Calculated properties

Calculations on WP2O7 in P2_1/c, no. 14 with r2SCAN meta-GGA yield a mean atomic volume of 14 Å3/atom. Experimentally, WP2O7 (Pa-3) has a volume of 12.56 Å³/atom (diffraction).
With r2SCAN+U, we obtain for CrSbF8 in C2/c, no. 15 a mean atomic volume of 16 Å3/atom.
Calculations on tetragonal Ag2HgI4 with r2SCAN meta-GGA yield a mean atomic volume of 38 Å3/atom. Measurements on Ag2HgI4 (I-4) find a volume of 36.01 Å³/atom (diffraction).
Calculations on Al(OH)F2·H2O in Cmc2_1, no. 36 with r2SCAN+rVV10 yield a mean atomic volume of 8 Å3/atom.
Calculations on the lithium lanthanum gadolinium telluride LiLaGdTe3 in Cmcm, no. 63 with DFT (PBE) yield a mean atomic volume of 30 Å3/atom.
With r2SCAN+U, we obtain for the rubidium potassium cobalt fluoride Rb2KCoF6 in P-1, no. 2 a mean atomic volume of 17 Å3/atom.
With r2SCAN+rVV10, we obtain for CaBiO2I in P2_1/m, no. 11 a mean atomic volume of 23 Å3/atom.
With r2SCAN+U, we obtain for the potassium nickel molybdenum oxide K8Ni2Mo3O16 in P1, no. 1 a mean atomic volume of 19 Å3/atom.